Computed values

Formula; Space group; System; Theory; Remark; Result; measured
tetragonal RbMgAgTe2; #119; +0.5% axial strain in the [001] direction; PET-OMat-S (machine-learned potential); -; mean atomic volume 33.1 Å3/atom; -
rhombohedral SrAg2Zn; #166; -; MACE-MPA-0 (machine-learned potential); without LO-TO splitting; ω_max(Γ) 141 cm⁻¹; -
hexagonal CaO; #186; -; LDA; -; calculated direct gap E_g,dir 3.269 eV; CaO (Fm-3m): smallest direct gap 7.08 eV (assigned to Γ though others put the least direct gap at X, at an unstated temperature)
CsAgSn2O3; C2; -; r2SCAN; -; "volumetric mass density 5.386 g/cm^3; mean nearest-neighbor separation 2.210 Å; cell length a 11.77 Å; b-axis length 8.972 Å; cell length c 8.438 Å; β (conventional cell) 133.3 °"; -
chalcopyrite CuBSe2; -; -; r2SCAN; -; calculated E_g 1.72 eV; -
orthorhombic SO2; #40; -; AFQMC; -; E_coh per atom 3.710 eV per atom; -
CsCdAs; P4/nmm; -; HSE06; -; electron band mass 0.24 m0; -
monoclinic Cd3STeSe; #8; -; Stillinger-Weber (force field); -; "aggregate shear-wave velocity V_S 2.258 km/s; Debye temperature from elastic constants 244.4 K"; -
hexagonal NaBrF2; #194; -1.5% axial strain in the [0001] direction; PBEsol; -; calculated direct gap E_g,dir 1.643 eV; -
Ga7N2P5; R3m; -; PBEsol; -; formation enthalpy -0.27 eV per atom; -
Mg3Te2Cl2; I213; -; PBE0-1/3+SOC; -; B_0 34 GPa; -
CuGeAsTe; R3m; -; PET-MAD-S 1.6 (machine-learned potential); -; mean atomic volume 24.7 Å3/atom; -
rhombohedral Mg3Zn4S5Se2; #160; -; LMBJ; -; orientationally averaged effective hole mass (harmonic average) 0.901 m0; -
orthorhombic InAl4P3As2; #44; -2.4% biaxial strain parallel to (001); DD-r2SCANH; -; calculated E_g 2.25 eV; -
BaMgS2O8; P-3m1; -; MS-B86bl; -; formation enthalpy -2.04 eV per atom; -
Cu2Zn4GeSi; P-6m2; -; MACE-MPA-0 (machine-learned potential); -; formation enthalpy 0.10 eV per atom; -
rhombohedral Cd2InSbO6; #146; -; DSH; -; calculated E_g 3.41 eV; -
orthorhombic Zn2HgSTe2; #44; -; MACE-MPA-0 (machine-learned potential); -; formation enthalpy -0.40 eV per atom; -
cubic Mn2CoSn; #216; +2.4% axial strain in the [111] direction; revTPSS; -; "density of states N(E) averaged over approximately E_F ± 0.2 eV 0.991 states/eV per atom; avg. Fermi velocity v_F 2.583 10⁵ m/s; spin polarization P close to the Fermi level -55.29 %; maximum local spin moment 3.440 μ_B"; -
W3Mo; Pm-3n; -; HSE06; doubtful; density of states N(E) averaged over approximately E_F ± 0.2 eV 0.232 states/eV per atom; -
rhombohedral RuPdO2; #166; -; vdW-DF-cx; -; "density of states N(E) averaged over approximately E_F ± 0.2 eV 0.740 states/eV per atom; avg. Fermi velocity v_F 3.279 10⁵ m/s"; -
trigonal Cs2NaRhCl6; #164; -; r2SCAN; -; "volumetric mass density 3.375 g/cm^3; mean nearest-neighbor separation 2.651 Å; cell length a 7.256 Å; cell length c 6.521 Å; ⟨d⟩ from the Na site to its 6 NNs 2.716 Å"; -
monoclinic MgCdZn2Te3S; #8; -; PBEsol; doubtful; "⟨ε_∞⟩ 7.652; direction-averaged n(0) 2.766"; -
monoclinic Cu2MgSnS2Se2; #5; -; PBEsol; -; formation enthalpy -0.56 eV per atom; -
CsCl-type CoSi; -; +0.5% axial strain in the [001] direction; PBEsol+DMFT; -; calculated E_g 0.00 eV; -
trigonal ScGaAl2N4; #156; -; PET-OMat-S (machine-learned potential); without LO-TO splitting; ω_max(Γ) 750 cm⁻¹; -
Sr2Pd2SbAs; C2/m; -; r2SCAN+rVV10; -; formation energy referenced to the P63/mmc phases of SrPdSb and SrPdAs 6.801 meV per atom; -
hexagonal ZrAuAl; #187; -; PET-OMAD-S (machine-learned potential); -; formation enthalpy -0.65 eV per atom; -
BaCoO2; Cmcm; -; MACE-MPA-0 (machine-learned potential); doubtful: it relaxed to a cell whose proportions differ from the given one's by over 8%; "Hill shear modulus 29.44 GPa; Hill-averaged Young's modulus 76.97 GPa; ν_H 0.307; aggregate compressional wave velocity V_P 4.404 km/s; aggregate shear-wave velocity V_S 2.323 km/s; Debye temperature from elastic constants 298.6 K"; -
rhombohedral BeCdZn2Te4; #160; -; MS-PBEl; doubtful: the cell isn't fully relaxed; orientationally averaged effective hole mass (harmonic average) 0.281 m0; -
cubic NbRh2Cu; #225; -; r2SCAN+D3(BJ); -; calculated E_g 0.00 eV; -
monoclinic Ti3Zn2CuGa6; #12; -; SOGGA11; -; "density of states N(E) averaged over approximately E_F ± 0.4 eV 0.366 states/eV per atom; formation energy referenced to the P4/mmm phases of TiZnGa2 and TiCuGa2 -8.851 meV per atom"; -